Calculated properties

| formula | symmetry | system | measured | method | computed band gap E_g [eV] |
|---|---|---|---|---|---|
| ZrCo2Al | #139 | - | - | HISS | 0.0 |
| CdPt5P | P4/mmm | - | - | optB86b-vdW | 0.0 |
| La3Au2Zn | #123 | - | - | TASK | 0.0 |
| ordered Ga0.25Al0.75N | #6 | - | Ga0.25Al0.75N (alloy, wurtzite, P63mc): band gap 5.25 eV (film, 300 K, deep-UV photoluminescence) | HSE06@PBE | 4.9 |
| 3C-SiC | #216 | +0.5% (111) biaxial strain | unstrained SiC (3C, F-43m): band gap 2.3 eV (indirect) | WC | 1.2 |
| CsAuZnTe2 | Cmme | - | - | HSE06 | 2.2 |
| beta-WP2 | - | -1% (001) biaxial strain | unstrained WP2 (Cmc21): band gap 0 eV (a metal, no gap) | HISS | 0.0 |
| BaPb2V6O18 | #5 | shear strain of +4.5% between the [001] and [010] directions | - | LDA | 2.7 |
| Lu3YO | #221 | under 0.5 GPa pressure | - | HSE12s | 0.0 |
| PtZn2Ge | #194 | - | - | PBEsol | 0.0 |
| Cu5Sn | #10 | - | Cu5Sn (phase not stated): band gap 0 eV (metallic, no gap) | HSE06 | 0.0 |
| Cd2Fe3Si | #166 | - | - | PBEsol+DMFT | 0.0 |
| InGa2PSb2 | #8 | - | - | M06 | 0.7 |
| NbSi4C5 | #156 | - | - | LDA | 0.0 |
| ordered SrS0.5Te0.5 | #160 | cell parameters taken from Ba2STe | - | MGGAC | 2.7 |
| IrPdGeSi | #31 | - | - | HSE06 | 0.0 |
| TiGeO4 | #13 | cell parameters taken from SnGeO4 | - | DD-PBE0 | 3.7 |
| CdHgZn2Se4 | #156 | - | - | r2SCAN | 0.6 |
| antiperovskite Sr3NSb | - | - | band gap 1.15 eV (powder, diffuse reflectance) | vdW-DF-cx | 0.2 |
| ZrTiZnIn | #99 | - | - | HSE06 | 0.0 |
| Pd | Fm-3m | +3.6% uniaxial strain along [110] | unstrained Pd (Fm-3m): band gap 0 eV (a metal, no gap) | AM05 | 0.0 |
| Ta3Mo5 | #99 | - | - | AM05 | 0.0 |
| ordered Cd0.5Zn0.5S | #115 | uniaxial strain ∥ [001]: -0.8% | - | LDA | 1.2 |
| Ta3N5 | #63 | +0.75% (010) biaxial strain | - | mTASK | 1.9 |